First-principles data

We ran HSEsol on Mg2Pd3Sb [P-3m1] and found that its cell volume per atom is 16.1 Å³ per atom. We ran WC on CoCuAl2 [P4/mmm] (lattice fixed to that of TiCuAl2) and found that its electronic density of states near the Fermi level (within about 0.2 eV) is 0.636 states/eV per atom, its Fermi-surface average of vF is 4.445 10⁵ m/s, its spin polarization near the Fermi level is -19.66 % and its largest on-site spin moment is 0.460 Bohr magnetons. When Zn2Ga2O5 [R3m] is calculated with TASK, the directional harmonic mean hole mass ⟨1/mh*⟩⁻¹ is 1.424 m_e. We ran DD-PBE0 on NaBiF4 [P4/mmm] and found that its calculated minimum vertical band gap is 8.293 eV. In experiments on AlN (P63mc), the volume is 10.43 Å³/atom (diffraction). When wurtzite AlN [P63mc] is calculated with LDA, the cell volume per atom is 10.2 Å³ per atom. We ran PET-MAD-S 1.6 (machine-learned potential) on NbWRhAl [P4mm] and found that its c44 is 72.65 GPa, its Poisson's ratio (Voigt–Reuss–Hill average) is 0.354, its longitudinal sound velocity vl (polycrystalline) is 5.075 km/s, its speed of sound (shear waves, polycrystal) is 2.411 km/s and its ΘD (elastic) is 323.2 K. When In4PSb3 [R3m] ((0001)-plane biaxial strain: -4.5%, cell clamped out of plane) is calculated with r2SCAN, the mean nearest-neighbor separation is 2.654 Å, the minimum first-shell distance around Sb is 2.720 Å and the largest Sb–ligand distance in the first coordination shell is 2.781 Å. When Ca2Pd4SiGeAs2 [Amm2] is calculated with SCAN, the electronic density of states near the Fermi level (within about 0.4 eV) is 0.446 states/eV per atom. When Cs2AgSb [Cmcm] is calculated with r2SCAN, the cell volume per atom is 42.5 Å³ per atom. When AuInTe4 [C2/m] ((001)-plane biaxial strain: +3%, cell clamped out of plane) is calculated with PET-OMat-S (machine-learned potential), the strain energy is 9.691 meV per atom and the half-trace of the in-plane stress tensor (compression negative) is 1.621 GPa. Experimentally, InNbO4 (P2/c) at ambient pressure has a highest zone-centre phonon of 817 cm⁻¹ (powder, Raman spectroscopy). We ran PBEsol on InNbO4 [P2/c] (at 2 GPa) (remark: without LO-TO splitting) and found that its highest-frequency Γ mode without LO–TO splitting is 799 cm-1. When Ba4CaSe5 [R-3m] (+1.12% shear strain between [0001] and [1-100]) is calculated with PBEsol, the strain energy is 0.430 meV per atom and the τ_shear is 0.374 GPa. When Ba2CuZn [R3m] is calculated with HSE06, the electronic density of states near the Fermi level (within about 0.2 eV) is 0.761 states/eV per atom and the Fermi-surface average of vF is 4.235 10⁵ m/s. Experimentally, NaBr (NaCl structure, Fm-3m) at ambient pressure has a band gap of 7.5 eV (approximate value). We ran HSE06@PBE on B1 sodium bromide (6 GPa) and found that its calculated minimum vertical band gap is 6.016 eV. When BaIr2BAs [I4mm] is calculated with r²SCAN-L, the cell volume per atom is 19.6 Å³ per atom. When Li2HgI4 [P-42m] is calculated with LDA, the conduction-band effective mass is 0.21 m_e. When Pt3Au6ZnHg2 [Cmm2] ((100)-plane biaxial strain: +2%, cell clamped out of plane) is calculated with r2SCAN (remark: without LO-TO splitting), the highest-frequency Γ mode without LO–TO splitting is 174 cm-1. We ran RPA@r²SCAN on NaIrS2 [R3m] and found that its formation energy is -0.87 eV/atom. We ran PBEsol on Sr2PtNi3 [R-3m] (on the lattice of Sr2PtPd3) and found that its frequency of the lowest Γ-point optical mode (negative values denote imaginary frequencies) is 39.38 cm-1. Experiment gives CaFeO3 (Pnma) an ordered moment of 3.5 μB (for Fe, the larger of two Fe moments, in a spiral model, at 15 K, by neutron diffraction, on a powder). When cubic perovskite CaFeO3 [Pm-3m] is calculated with HSE06, the electronic density of states near the Fermi level (within about 0.2 eV) is 0.073 states/eV per atom, the spin polarization near the Fermi level is 100 % and the largest on-site spin moment is 3.583 Bohr magnetons. When TiAuInGa [Pmmm] is calculated with r²SCAN+SOC, the electronic density of states near the Fermi level (within about 0.4 eV) is 0.487 states/eV per atom and the mixing energy relative to TiAuIn2 and TiAuGa2 in the P4/mmm structure is 27.43 meV per atom. We ran vdW-DF2 on lead metaantimonate [C2/m] and found that its formation energy is -1.46 eV/atom. We ran MGGAC on Sc3InN4 [Pm-3m] (5 GPa) and found that its calculated Eg is 1.06 eV. When TiMoN2 [Amm2] is calculated with r2SCAN, the electronic density of states near the Fermi level (within about 0.2 eV) is 0.224 states/eV per atom. When TiWAl [Fmm2] is calculated with r2SCAN, the electron-phonon coupling strength λ is 0.467 and the electronic mean free path ℓ at room temperature is 2.658 nm. When Mn2FeC6As6 [P-31m] is calculated with PBEsol, the frequency of the lowest Γ-point optical mode (negative values denote imaginary frequencies) is 18.60 cm-1. We ran PBEsol on Ti4Al3 [I4/mmm] and found that its K0 is 113 GPa. We ran r2SCAN on CaNiSi2 [C2/m] and found that its a-axis lattice constant is 6.678 Å, its unit-cell edge length b is 3.865 Å, its lattice constant c is 5.832 Å, its crystallographic density Dx is 3.702 g/cm³, its mean nearest-neighbor separation is 2.497 Å and its average distance from Ca to its 20 nearest neighbors is 3.447 Å. We ran HSE06 on Cs3RbSe2 [P-4m2] and found that its calculated Eg is 2.56 eV. When LiTiNO [Pmmn] is calculated with QSGW, the calculated Eg is 2.67 eV. When SrAgIn [Imm2] (-1.5% biaxial strain in the (001) plane) is calculated with r²SCAN+rVV10, the cell volume per atom is 26.6 Å³ per atom. When ZnCd4In2S8 [I-4m2] is calculated with PBEsol, the K0 is 48 GPa.